- AgAlO2 (R-3m): PW91 mean electron effective mass 0.32 m_e
- ZrAu (Pm-3m), on the lattice of TiAu: DFT (LDA) density of states within about 0.2 eV of the Fermi level 0.963 states/eV per atom, mean Fermi velocity 5.123 10⁵ m/s
- molybdenum selenide (MoSe₂), sheet, +2% uniaxial strain in its plane, at right angles to a shortest lattice vector: SCAN calculated smallest direct gap 1.473 eV
- rock-salt HgTe (Fm-3m): PBEsol+SOC volume 26.9 Å³/atom; vs observed: HgTe (F-43m): volume = 33.50 Å³/atom (diffraction)
- Hg₃S₂Se (Cm): MACE-MPA-0 (machine-learned potential) bulk modulus 44 GPa
- hafnium zirconium oxide (HfZrO₄) (P4̄m2), -0.8% biaxial strain in the (001) plane: DFT (PBE) energy relative to the unstrained cell 2.573 meV/atom, mean in-plane stress, positive in tension -4.621 GPa
- osmium selenide (OsSe₂) (Pnnm): GW (G0W0 from PBEsol) calculated band gap 0.28 eV
- fct CoPt, spins ferromagnetic: DFT (PBEsol) lattice constant a 2.654 Å, lattice constant c 3.665 Å, density 16.34 g/cm³, mean distance to the nearest neighbour 2.623 Å; vs observed: CoPt (P4/mmm): a = 2.691, c = 3.684 Å (diffraction); CoPt (phase not stated): density = 15.74 g/cm³ (annealed, partially ordered)
- InGaSeTe, sheet, +1.2% biaxial strain in its plane: SCAN hole mass (harmonic mean over directions) 0.213 m_e
- BPS₄ (I222): r2SCAN+D3(BJ) (remark: doubtful: it includes the strain energy of another functional's geometry) formation energy -0.43 eV/atom
- Al₂GaBAs₄ (P4̄2m), +2.4% biaxial strain in the (001) plane, other dimensions held: MACE-MPA-0 (machine-learned potential) energy relative to the unstrained cell 12.20 meV/atom, mean in-plane stress, positive in tension 3.695 GPa
- Mg₂Cd₂Se₃Te (P3m1): TASK hole mass (harmonic mean over directions) 0.580 m_e